compound & symmetry & case & functional & remark & result & experiment \\
\hline
Cd2Pb2ZnSe5 & R3m & on the lattice of Cd2Hg2ZnSe5 & HSE06 hybrid DFT & - & calculated electronic band gap 1.3 eV & - \\
MoIr2Zn & Cmmm & - & optB86b-vdW & - & density of electronic states g(E) within roughly 0.4 eV on either side of the Fermi level 0.540 states/eV per atom & - \\
Rb2HgBi & Cmcm & - & MACE-MPA-0 (machine-learned potential) & doubtful: it relaxed to a cell whose proportions differ from the given one's by over 8% & formation enthalpy -0.3 eV per atom & - \\
TiHf2CN2 & I4mm & - & PET-OMAD-S (machine-learned potential) & without LO-TO splitting & highest phonon wavenumber at q = 0 (without LO–TO splitting) 632 cm^-1 & - \\
SrZn2GaSi & I4mm & +2.4% [100] uniaxial strain, lateral dimensions fixed & HSE06 hybrid DFT & - & density of electronic states g(E) within roughly 0.2 eV on either side of the Fermi level 0.208 states/eV per atom; E_strain 4.287 meV/atom; stress along the uniaxial loading direction (positive for tension) 2.762 GPa & - \\
Sr3Ca3GeO8 & C2/m & +3% equibiaxial strain in (001), other strain components zero & DFT (PBEsol) & - & εs 24 & - \\
CoB & Cmcm & - & r2SCAN meta-GGA & - & polycrystalline transverse sound velocity 4.675 km s⁻¹; elastic Debye temperature θD 787.5 K & CoB (Pnma): Debye temperature = 696 K (calorimetric, low-temperature specific heat) \\
Au2Tl2I3Br5 & P1 & - & r²SCAN+rVV10 & - & d_max from Tl to its first coordination shell 4.296 Å & - \\
Na2AlGaS4 & I-4 & - & r²SCAN+D3(BJ) & - & frequency of the lowest Γ-point optical mode (negative values denote imaginary frequencies) 95.07 cm^-1; mean electronic dielectric constant ε∞ 4.072; long-wavelength index of refraction (isotropic average) 2.018; double refraction (ne − no) -0.009 & - \\
LaAlCN2O2 & P3m1 & - & PBE0 & - & calculated electronic band gap 4.7 eV & - \\
Cd3HgZn2Te6 & Cm & +1% biaxial strain parallel to (100) & PET-MAD-S 1.6 (machine-learned potential) & - & frequency of the lowest Γ-point optical mode (negative values denote imaginary frequencies) 25.25 cm^-1 & - \\
ordered W0.5Mo0.5Si & Imm2 & in the WTiSi2 lattice & HISS & - & calculated electronic band gap 0.0 eV & - \\
Pd2CuIn & I4/mmm & - & r2SCAN meta-GGA & - & ρ(300 K) 4 μΩ-cm & - \\
Cu3Si2 & C2/m & - & r2SCAN meta-GGA & - & density of electronic states g(E) within roughly 0.2 eV on either side of the Fermi level 0.247 states/eV per atom; polycrystalline shear modulus in the Voigt-Reuss-Hill approximation 50.42 GPa; E_Hill 134.5 GPa; direction-averaged Drude plasma frequency 7.700 eV; product of resistivity and electron mean free path, averaged over directions 9.110 10⁻¹⁶ Ω m²; Voigt-Reuss-Hill Poisson ratio ν_VRH 0.334 & - \\
Ni5Sn & Cmmm & - & r2SCAN meta-GGA & - & length of lattice vector a 3.673 Å; unit-cell parameter b 10.73 Å; unit-cell edge length c 3.626 Å; ρ 9.580 g/cm^3; average distance from each atom to its closest neighbor 2.489 Å; mean Sn–neighbor distance (12 nearest neighbors) 2.599 Å & - \\
N (elemental nitrogen) & Immm & - & HSE06+D3(BJ) & - & calculated electronic band gap 9.3 eV & N2 (Pa-3): optical gap = 8.5 eV (film, 6 K, VUV absorption) \\